First-principles data

Task: estimate the DFT (PBEsol) result for tetragonal MoTiC (space group I$\bar{4}$m2, no. 119).
Answer: calculated band-gap energy 0.0 eV

Q: What does PBE+D3 give for a sheet of Janus SnSSe (space group P3m1) (3 layers)?
A: The calculated band-gap energy is 0.6 eV.
In experiments on SnSSe (alloy, P-3m1), the band gap is 1.59 eV (nanostructure, diffuse reflectance).

Task: estimate the DFT (PBE) result for a 2D sheet of rhombohedral FeCl$_2$ (space group R$\bar{3}$m, no. 166) (number of layers: 3).
Answer: calculated band-gap energy 0.0 eV

Task: estimate the DFT (PBEsol) result for a (010) surface slab of ordered Cs$_{0.5}$Rb$_{0.5}$AuSe (thickness: approx. 11 Å, indexing: ordered cell).
Answer: calculated band-gap energy 1.4 eV

Task: estimate the DFT (PBEsol) result for a 2D sheet of monoclinic ordered Hf$_{0.5}$Zr$_{0.5}$SSe (space group Cm, no. 8) (number of layers: 2).
Answer: calculated band-gap energy 0.5 eV

Q: What does GW (G₀W₀@PBEsol) give for TiO2 (space group P42/nmc)?
A: The calculated band-gap energy is 3.9 eV.
Experimentally, TiO2 (anatase, I41/amd) has a band gap of 3.2 eV.

Task: estimate the DFT (PBE) result for a sheet of VPtS2Se2.
Answer: calculated band-gap energy 0.0 eV

Task: estimate the HSE06@PBE result for a sheet of Sb2SeSTe (space group P2/m) (3 layers).
Answer: calculated band-gap energy 0.9 eV